DFT results

According to r²SCANh, rhombohedral perovskite lanthanum aluminum oxide has an optical permittivity ε_opt of 4.21, a frequency of the lowest Γ-point optical mode of 40 cm-1 and a maximum phonon frequency ω_max at Γ (with NAC) of 778 cm-1. Measurements on it find an electronic permittivity of 4.51 (perovskite, single crystal, FTIR reflectivity with factorized TO-LO fit).
According to HSE06, zinc orthosilicate-IV has an optical permittivity ε_opt of 3.02, a frequency of the lowest Γ-point optical mode of 63 cm-1 and a maximum phonon frequency ω_max at Γ (with NAC) of 1011 cm-1.
At the HSE06 level, AlGeO3 (space group C2/m, #12) shows an optical permittivity ε_opt of 3.44, a frequency of the lowest Γ-point optical mode of 144 cm-1 and a maximum phonon frequency ω_max at Γ (with NAC) of 899 cm-1.
At the r²SCAN level, ScAl14N15 (space group Cmc21, #36) shows an optical permittivity ε_opt of 4.37, a frequency of the lowest Γ-point optical mode of 85 cm-1, a maximum phonon frequency ω_max at Γ (with NAC) of 916 cm-1 and an average frequency ω_avg of the polar lattice vibrations of 603 cm-1.
According to r²SCAN, BaGa2SiS6 (space group P1, #1) has an optical permittivity ε_opt of 5.08, a frequency of the lowest Γ-point optical mode of 58 cm-1, a maximum phonon frequency ω_max at Γ (with NAC) of 559 cm-1 and an average frequency ω_avg of the polar lattice vibrations of 75 cm-1.
At the HSE06, on the structure from r²SCAN+U level, Cr2O3 (space group R-3c) shows an optical permittivity ε_opt of 5.26. In the lab, it shows an electronic permittivity of 6.5 (from n squared).
According to r²SCAN+U, WO3 (space group P63/m) has an optical permittivity ε_opt of 3.41, a frequency of the lowest Γ-point optical mode of 37 cm-1, a maximum phonon frequency ω_max at Γ (with NAC) of 1057 cm-1, an ω_min of the polar optical modes of 98 cm-1 and a Δn(0) of 0.51. As measured, WO3 (P21/c) has an electronic permittivity of 5 (300 K).
At the r²SCAN level, Dy2ScAlTeSe5 (space group Cm, #8) shows an optical permittivity ε_opt of 9.43.
According to r²SCAN, CaTiO3 (calcium titanium oxide) (space group R3c, #161) has an optical permittivity ε_opt of 5.22, a frequency of the lowest Γ-point optical mode of 107 cm-1, a maximum phonon frequency ω_max at Γ (with NAC) of 832 cm-1 and an average frequency ω_avg of the polar lattice vibrations of 169 cm-1. When CaTiO3 (Pnma) is measured, the electronic permittivity is 6 (300 K).
At the r²SCANh level, Zn3ZrTi2N6 (space group P31m, #157) shows an optical permittivity ε_opt of 8.68, a frequency of the lowest Γ-point optical mode of 80 cm-1 and a maximum phonon frequency ω_max at Γ (with NAC) of 750 cm-1.
According to r²SCAN, InSb3S6 (space group P21/m, #11) has an optical permittivity ε_opt of 9.28.
At the HSE06 level, Zr7TiNb8O24N8 (space group P1, #1) shows an optical permittivity ε_opt of 6.35, a frequency of the lowest Γ-point optical mode of 96 cm-1 and a maximum phonon frequency ω_max at Γ (with NAC) of 831 cm-1.
According to r²SCAN, HfTa2O7 (space group Pnna) has an optical permittivity ε_opt of 4.86, a frequency of the lowest Γ-point optical mode of 30 cm-1, a maximum phonon frequency ω_max at Γ (with NAC) of 987 cm-1, an average frequency ω_avg of the polar lattice vibrations of 200 cm-1 and a minimum principal static dielectric constant εs,min of 23.7.
At the HSE06, on the structure from r²SCAN+rVV10 level, Mg3VS4 (space group Pm-3m) shows an optical permittivity ε_opt of 5.43.
According to r²SCANh, TiO2 (space group Pbcn) has an optical permittivity ε_opt of 6.29, a frequency of the lowest Γ-point optical mode of 51 cm-1 and a maximum phonon frequency ω_max at Γ (with NAC) of 852 cm-1. Measurements on TiO2 (rutile, P42/mnm) find an electronic permittivity of 7 (single crystal, direction not clearly stated).
At the r²SCAN level, Zn8Si18O41(BO3)2 (space group C2) shows an optical permittivity ε_opt of 2.40 and a maximum phonon frequency ω_max at Γ (with NAC) of 1436 cm-1.